First-principles data

- cubic cesium silver indium chloride: HSE06 hybrid DFT calculated E$_{gap}$ 2.44 eV
- tetragonal LiSr$_2$AsO (No. 123): SCAN calculated E$_{gap}$ 0.26 eV
- rhombohedral Lu$_2$Al$_2$GaN$_5$ (No. 166), -3.6% uniaxial strain along [1-100]: PBE0 calculated E$_{gap}$ 2.74 eV
- hexagonal Cu$_6$InSb (No. 187): DFT (PBEsol) calculated E$_{gap}$ 0.00 eV
- rhombohedral ZnIn$_2$TiO$_6$ (No. 146), -4.5% uniaxial strain along [0001]: r2SCANh calculated E$_{gap}$ 3.71 eV
- hexagonal NaICl$_2$ (No. 194): HSE06 hybrid DFT calculated E$_{gap}$ 2.59 eV
- orthorhombic Rb$_4$Li$_2$BiSb (No. 38): HSEsol calculated E$_{gap}$ 1.08 eV
- monoclinic Hf$_2$VCN$_2$ (No. 8), on the lattice of Nb2VCN2: DFT (PBEsol) calculated E$_{gap}$ 0.00 eV
- tetragonal GaAl$_2$N$_3$ (No. 139): HSE06 hybrid DFT calculated E$_{gap}$ 4.04 eV [experiment: GaAl2N3 (alloy, P63mc): band gap = 4.87 eV (film, optical transmittance and reflectance)]
- tetragonal Zn$_4$O$_3$S (No. 121): HSE06 hybrid DFT calculated E$_{gap}$ 2.35 eV
- Ge3S2Se3Te (P3m1), on the lattice of Hf3S2Se3Te: HSE12s+SOC calculated E$_{gap}$ 0.00 eV
- cubic TiRu$_3$B (No. 221): HSE06 hybrid DFT calculated E$_{gap}$ 0.00 eV
- monoclinic Y$_2$In$_2$Se$_5$S (No. 8), -1.5% uniaxial strain along [001]: r2SCAN+D3(BJ) calculated E$_{gap}$ 0.80 eV
- L10 VIr, +1.8% shear strain between [110] and [001]: HSE06 hybrid DFT calculated E$_{gap}$ 0.00 eV
- rhombohedral Au$_2$CuSn (No. 160): HSE06 hybrid DFT calculated E$_{gap}$ 0.00 eV
- trigonal Mg$_3$Mn$_2$HgS$_6$ (No. 156): B3PW91 (remark: not the ground state) calculated E$_{gap}$ 2.38 eV